| Formula | Symmetry | Case | Method | Volume [Å³ per atom] | experiment |
|---|---|---|---|---|---|
| In2PAs | P3m1 | P3m1 ordered phase, 17% dissimilar pairs | GFN1-xTB (tight binding) | 27.3 | - |
| Pt4ZrSc | F-43m | - | PBEsol | 17.1 | - |
| RuCo | Pmm2 | - | MACE-MPA-0 (machine-learned potential) | 12.5 | - |
| TaSiC2 | R3m | -2.4% [1-100] uniaxial strain | r2SCAN | 12.1 | - |
| SnGe | I-4m2 | - | LAK | 24.7 | - |
| InLiCs2Cl6 | P4/mmm | +0.8% (001) biaxial strain | PBEsol | 28.1 | unstrained InLiCs2Cl6 (R-3m): volume 28.02 Å³/atom (diffraction) |
| Ta2ZrSi6 | C222 | - | PET-OMat-S (machine-learned potential) | 15.3 | - |
| OsWTa2 | Fm-3m | - | PBE | 16.5 | - |
| Ga6N5P | Cm | +1% (001) biaxial strain | GFN1-xTB (tight binding) | 14.7 | - |
| B2 NiMn | Pm-3m | - | PBE | 12.6 | volume 13.23 Å³/atom (diffraction) |
| HfSiO4 | Cmmm | P = 5 GPa | PET-OMAD-S+D3(BJ) (machine-learned potential) | 9.8 | HfSiO4 (I41/amd) at ambient pressure: volume 10.73 Å³/atom (diffraction) |
| WVN | P4/nmm | - | PBEsol | 10.9 | - |
| SnTiPb2O6 | I4mm | P = 1.5 GPa | PET-OMat-S (machine-learned potential) | 14.5 | - |
| GaP | P-6m2 | - | LDA | 16.8 | GaP (F-43m): volume 20.24 Å³/atom (diffraction) |
| WC-type CrC | P-6m2 | -2% (0001) biaxial strain | PBEsol | 7.8 | - |
| HfMgO3 | Cmce | - | SevenNet-0 (machine-learned potential) | 12.4 | - |
| Fe3O4 | Fd-3m | - | CHGNet 0.3.0 (machine-learned potential) | 11.4 | volume 10.54 Å³/atom (12 K, diffraction) |
| hexagonal diamond Sn | P63/mmc | - | PBEsol | 34.6 | Sn (I41/amd): volume 27.05 Å³/atom (diffraction) |
| CoW5 | Cmmm | P = 7.5 GPa | CHGNet 0.3.0 (machine-learned potential) | 15.1 | - |
| GaIn3As4 | Pmm2 | - | SevenNet-0 (machine-learned potential) | 28.1 | - |
| PtHfGe2 | Pmn21 | -1% (001) biaxial strain | PBE | 18.1 | - |
| Zn2CdO3 | I-4m2 | - | PBE | 13.8 | - |
| As2AlB3N6 | P3m1 | P = 2 GPa | PBE+D3(BJ) | 10.4 | - |
| TiSiC2 | P3m1 | - | PET-MAD-S 1.6 (machine-learned potential) | 11.7 | - |